{"formula": "(100) PbSnSTe surface", "sg": "Pmmn, No. 59", "case": "6.5 Å film", "xc": "r²SCAN", "E_surf [J/m^2]": 0.5}
{"formula": "GeSc2S4", "sg": "I-4m2, No. 119", "xc": "HSE06", "computed min. direct gap [eV]": 1.661}
{"formula": "ordered In0.75Al0.25N", "sg": "P3m1, No. 156", "case": "neutral nitrogen interstitial, 32-atom cell", "xc": "PW91", "net μ_spin per cell [Bohr magnetons]": 1.062, "largest atomic spin magnetic moment [Bohr magnetons]": 0.370}
{"formula": "(11-20) Al2NP surface", "sg": "R3m, No. 160", "case": "5.2 Å film", "xc": "HSE06+D3(BJ)", "ionization energy [eV]": 5.7}
{"formula": "B1 PbS", "case": "tellurium at the sulfur position, 1 in 16", "xc": "LDA", "computed widest DOS gap near the Fermi level E_F [eV]": 0.251, "computed energy separation between the highest filled and lowest empty states [eV]": 0.251, "experiment": "undoped PbS (Fm-3m): band gap 0.4 eV (298 K)"}
{"formula": "(010) Ta2O5 surface", "sg": "Cmmm, No. 65", "case": "6.5 Å film", "xc": "PBE", "computed min. direct gap [eV]": 3.061, "experiment": "bulk Ta2O5 (Amm2): band gap 4.0 eV (powder, diffuse reflectance)"}
{"formula": "IrNi3GeSi3", "sg": "Pm, No. 6", "xc": "vdW-DF", "density of states within about 0.4 eV of the Fermi energy [states/eV per atom]": 0.288}
{"formula": "KLaSiS4", "sg": "P2_1/m, No. 11", "xc": "r2SCAN+D4", "computed widest DOS gap near the Fermi level E_F [eV]": 3.070, "computed energy separation between the highest filled and lowest empty states [eV]": 3.070}
{"formula": "BSb", "case": "neutral boron vacancy in a sheet, 32-atom cell, B-rich", "xc": "PBEsol", "E_f [eV]": 0.8}
{"formula": "Hf3P2S3", "sg": "P-62m, No. 189", "xc": "optB88-vdW", "density of states within about 0.4 eV of the Fermi energy [states/eV per atom]": 0.184}
{"formula": "Li4Mg", "sg": "C2/m", "case": "(100) surface, 13.7 Å film", "xc": "PBEsol", "mean distance to the closest neighbouring atom [angstrom]": 2.884, "slab thickness between the outermost nuclei [angstrom]": 12.23, "minimum distance between any two atoms [angstrom]": 2.841}
{"formula": "ordered Mg0.25Cd0.25Zn0.5O", "sg": "Pm, No. 6", "xc": "SevenNet-0 (machine-learned potential)", "compression modulus [GPa]": 116}
{"formula": "CdSnP2", "sg": "R3m, No. 160", "xc": "PBE", "mean atomic volume [Å³ per atom]": 27}
{"formula": "SnSi5Ge6", "sg": "P3m1, No. 156", "case": "indium at the tin position, 1 in 4", "xc": "HSE06", "remark": "doubtful", "net μ_spin per cell [Bohr magnetons]": 0.000, "largest atomic spin magnetic moment [Bohr magnetons]": 0.000}
{"formula": "beta-Ga2O3", "sg": "C2/m", "case": "(001) surface, 11.3 Å film", "xc": "revPBE", "remark": "doubtful: it includes the strain energy of another functional's geometry", "E_surf [J/m^2]": 1.3}
{"formula": "ordered Sn0.5Si0.5O2", "sg": "Cmmm, No. 65", "case": "nitrogen at the oxygen position (3-fold site), 1 in 16", "xc": "PBE", "net μ_spin per cell [Bohr magnetons]": 1, "largest atomic spin magnetic moment [Bohr magnetons]": 0.856}
{"formula": "InGaP2", "sg": "P3m1", "case": "(11-20) surface, 8.0 Å film", "xc": "HSE06@PBE", "computed E_g [eV]": 2.4, "experiment": "bulk InGaP2 (phase not stated): band gap 1.8 eV"}
{"formula": "rock-salt CaO", "sg": "Fm-3m", "case": "(110) surface, 13.3 Å film", "xc": "rigid-ion Morse (force field)", "E_surf [J/m^2]": 1.5, "experiment": "CaO (Fm-3m): mean surface energy 1.31 J/m² (heat of solution)"}
{"formula": "ordered In0.5Al0.5N", "sg": "P3m1, No. 156", "case": "cadmium at the indium position, under +1.5% of biaxial strain in the (0001) plane (on the ordered crystal's own axes), 1 in 9", "xc": "PBE", "remark": "doubtful: the moment doesn't fit the electron count, so bands are partly filled on this k-mesh", "net μ_spin per cell [Bohr magnetons]": 0.798, "largest atomic spin magnetic moment [Bohr magnetons]": 0.118}
{"formula": "Zn5C2Te", "sg": "P31m, No. 157", "case": "neutral carbon vacancy, under -2% of biaxial strain in the (0001) plane (on the ordered crystal's own axes), 24-atom cell, from the pure elements", "xc": "PBE", "E_f [eV]": -0.1}
{"formula": "2H-MoTe2", "sg": "P63/mmc", "case": "Fe substituting for Mo, 1 in 8", "xc": "rVV10", "net μ_spin per cell [Bohr magnetons]": 2, "largest atomic spin magnetic moment [Bohr magnetons]": 2.133}
{"formula": "(110) fcc Cu surface", "case": "7.6 Å film", "xc": "PBEsol+D3(BJ)", "density of states within about 0.2 eV of the Fermi energy [states/eV per atom]": 0.331}
{"formula": "OsPt4", "sg": "R-3m", "case": "neutral Pt vacancy (next to 12 Pt), 35-atom cell, Pt-rich", "xc": "r²SCAN", "E_f [eV]": 0.9}
{"formula": "fcc Sc", "case": "substitutional zinc, 1 in 27", "xc": "PBEsol", "substitution energy [eV]": -0.1}